Within PBEsol+DMFT, NiMn₇ (Pmmm) (under biaxial strain of +1.5% in the (001) plane) is found to have a calculated bandgap of 0.00 eV.
Within hybrid DFT (HSE06), TiNbSe2Te2 (P3m1) (on the lattice of HfNbSe2Te2) is found to have a calculated bandgap of 0.00 eV.
Within r2SCAN+D3(BJ), C₆H₅ClN₂ (P1̄) is found to have a lattice parameter along the a axis of 6.341 Å, a unit cell dimension b of 7.323 Å, a lattice constant c of 8.124 Å, a ρ of 1.475 g/cc and an average distance from each atom to its closest neighbor of 1.171 Å. As measured, it has a = 6.617, b = 7.655, c = 8.35 Å (single crystal, 123 K, single-crystal X-ray diffraction, on the paper's own axes).
Within CAM-B3LYP, arsenopyrite-type rhodium diantimonide is found to have a calculated bandgap of 2.45 eV.
LiScPdNi (F-43m) (on the lattice of MgScPdNi) was studied in DFT-PBEsol (remark: doubtful: differences from other cells or methods may come from unequal k-meshes, smearings or other settings), where its elastic modulus C11 equals 58.20 GPa, its elastic modulus C12 equals 76.24 GPa and its elastic modulus C44 equals 36.38 GPa.
SnZrHf₂S₈ (P1) (under an applied pressure of 0.5 GPa) was studied in r2SCAN+D3(BJ), where its mean atomic volume equals 22.3 Å3/atom.
Within hybrid DFT (HSE06), FeLiBr₂I₂ (C2) (under biaxial strain of +0.75% in the (001) plane) is found to have a net spin moment of 0.00 Bohr magnetons per atom.
Within DFT (LDA), zirconium monosulfide (P4/nmm) is found to have a mean atomic volume of 16.9 Å3/atom. Experimentally, it has a volume of 19.88 Å³/atom (diffraction).